DFT results

[PBEsol] CsMo20Sb8P16 (P-6m2): net spin moment = 0.00 μB/atom
[r²SCAN] ZnGa5TiN7 (P1): theoretical density = 5.75 g/cc, ΔE vs. competing phases = 34 meV/atom, E_coh per atom = 4.58 eV per atom
[HSE06] MgZnSiO4 (Imma): computed bandgap = 4.69 eV
[HSE06] CaNb3O6 (Immm): computed bandgap = 0.47 eV
[r²SCAN] TiCo6Ge6 (P6/mmm) (remark: the magnetic order is undecided): largest local moment = 0.58 Bohr magnetons, net magnetization = 0.07 T, absolute spin polarisation at the Fermi level = 4 %, FM stabilisation energy against the most favourable competing order = -3 meV per magnetic atom
[r2SCAN+D4] Bi4PtTe3 (R-3m): net spin moment = 0.00 μB/atom
[r²SCAN] IrGe2 (Fm-3m): shear modulus μ = 25 GPa, Young's modulus E = 72 GPa
[r²SCAN] NaPd2Pt6Si6 (Cmm2): ΔE_f = -0.64 eV per atom
[r²SCAN] ZrTeO5 (C2/c): net spin moment = 0.00 μB/atom
[r²SCAN] La7YGa8O24(10-14) surface (R32): surface energy = 1.30 J m-2
[r²SCAN] Ni2RuPt (P4/mmm), point defect H_{i}: binding energy of a single interstitial H atom = -0.21 eV, effective volume of one added hydrogen atom = -1.6 Å³, change in total magnetic moment of the cell on adding one H atom = -2.83 Bohr magnetons, decrease in total magnetic moment on adding one H atom = 2.83 Bohr magnetons
[r2SCAN+rVV10] MoCoB (Pnma): volume per atom = 10.0 A^3/atom [measured: volume = 10.39 Å³/atom (diffraction)]